Computed values

According to r²SCAN, Ag₂W₂O₇ (P1̄) (remark: without LO-TO splitting) has a highest zone-center phonon of 982 cm⁻¹.
At the r²SCAN level, Pr₃UO₆Cl₃ (P6₃/m) (remark: without LO-TO splitting) shows a highest zone-center phonon of 709 cm⁻¹.
At the r²SCAN+U+rVV10 level, CdI2-type TiCl2 (P-3m1) (remark: without LO-TO splitting) shows a highest zone-center phonon of 283 cm⁻¹.
According to r²SCAN, LiNd2IrO6 (P21/c) (remark: without LO-TO splitting) has a highest zone-center phonon of 685 cm⁻¹.
According to r²SCAN+rVV10, C3H4N4 (P-1) (remark: without LO-TO splitting) has a highest zone-center phonon of 3324 cm⁻¹.
At the r²SCAN+U+rVV10 level, CsFeI₃ (C2/c) (remark: without LO-TO splitting) shows a highest zone-center phonon of 181 cm⁻¹.
According to r²SCAN+U+rVV10, MnBr₂·2H₂O (C2/m) (remark: has imaginary modes; without LO-TO splitting) has a highest zone-center phonon of 3597 cm⁻¹.
At the r²SCAN level, kyawthuite (BiSbO₄) (remark: without LO-TO splitting) shows a highest zone-center phonon of 678 cm⁻¹. Experiment gives it a highest zone-centre phonon of 783 cm⁻¹ (powder, Raman).
According to r²SCAN+U, AlCrGeO₆ (P4₂nm) (remark: without LO-TO splitting) has a highest zone-center phonon of 801 cm⁻¹.
At the r²SCAN level, Ca₂VN₃ (Cmce) (remark: has imaginary modes; without LO-TO splitting) shows a highest zone-center phonon of 997 cm⁻¹.
According to r²SCAN, orthorhombic-I ZrO₂ (Pbca) (remark: without LO-TO splitting) has a highest zone-center phonon of 793 cm⁻¹. Measurements on ZrO2 (monoclinic, P21/c) find a highest zone-centre phonon of 757 cm⁻¹ (highest Raman-active mode, Raman spectroscopy).
According to r²SCAN, BaSi₂P₂ (P4₂mc) (remark: without LO-TO splitting) has a highest zone-center phonon of 479 cm⁻¹.
According to r²SCAN+rVV10, KEu₂I₅ (P2₁/c) (remark: without LO-TO splitting) has a highest zone-center phonon of 119 cm⁻¹.
According to r²SCAN+U, NaV(SO₄)₂ (C2/m) (remark: without LO-TO splitting) has a highest zone-center phonon of 1313 cm⁻¹.
According to r²SCAN, Zr₂Te (Pnma) (remark: without LO-TO splitting) has a highest zone-center phonon of 230 cm⁻¹.
At the r²SCAN level, Ba2In2O5 (I-42m) (remark: without LO-TO splitting) shows a highest zone-center phonon of 697 cm⁻¹.